Simulation summary

| Compound | Symmetry | System | Method | Remark | Result | measured |
|---|---|---|---|---|---|---|
| HfSnGe<sub>2</sub>O<sub>8</sub> | Cmm2 | - | GGA-PBEsol | - | lowest ω<sub>opt</sub>(Γ) (< 0 if imaginary) 91.14 cm⁻¹; average high-frequency dielectric constant 4.617; isotropically averaged refractive index n(λ → ∞) 2.149 | - |
| lithium niobate-type TiFeO<sub>3</sub> | - | - | GGA-PBE | - | computed energy band gap 0.0 eV | - |
| K<sub>3</sub>NaTe<sub>2</sub>O<sub>8</sub> | P-3m1 | - | LAK | - | formation energy -1.6 eV/atom | - |
| Zr<sub>6</sub>CoAl<sub>2</sub> | P-62m | uniaxial [11-20] strain of +4.5% | GGA-PBEsol | doubtful: the k-mesh, or the interpolation on it, may be too coarse | density of states within about 0.2 eV of the Fermi energy 1.134 states/eV per atom | - |
| ordered Sn<sub>0.5</sub>Si<sub>0.5</sub>O<sub>2</sub> | P2 | lattice parameters set to TiSiO<sub>4</sub> values | GGA-PBEsol | doubtful | hole effective mass m<sub>h</sub>* harmonically averaged over directions 4.829 m_e | - |
| SiC | R-3m | - | LDA | - | crystal density 3.088 g/cc; mean NN distance 1.741 Å; a 3.067 Å; lattice constant c 15.88 Å; average distance from the C site to its 4 nearest neighbors 1.817 Å | SiC (moissanite (hexagonal), P63mc): density = 3.2 g/cm³ |
| Sc<sub>4</sub>TiMn<sub>24</sub> | I-43m | - | GGA-PBE | - | cell volume per atom 12 Å³/atom | - |
| InGa<sub>2</sub>P<sub>3</sub> | Cm | uniaxial [100] strain of +2.25% | r²SCAN | - | computed energy band gap 1.4 eV | - |
| ordered PbSn<sub>0.5</sub>Ge<sub>0.5</sub> | P-4m2 | - | GGA-PBEsol | - | formation energy 0.2 eV/atom | - |
| ordered Sc<sub>0.5</sub>Ga<sub>0.5</sub>N | P4/mmm | - | LDA | - | computed energy band gap 0.0 eV | - |
| PtS2 | P-3m1 | +2% biaxial strain in the (0001) plane, other dimensions held | GFN1-xTB (tight binding) | without LO-TO splitting | highest phonon wavenumber at q = 0 (without LO–TO splitting) 270 cm⁻¹ | PtS2 (P-3m1): highest zone-centre phonon = 343 cm⁻¹ (film, Raman) |
| Cu1 Mg1 O2 | R-3m, #166 | - | PBE+U | - | net magnetic moment μ 0.2 Bohr magnetons per atom | - |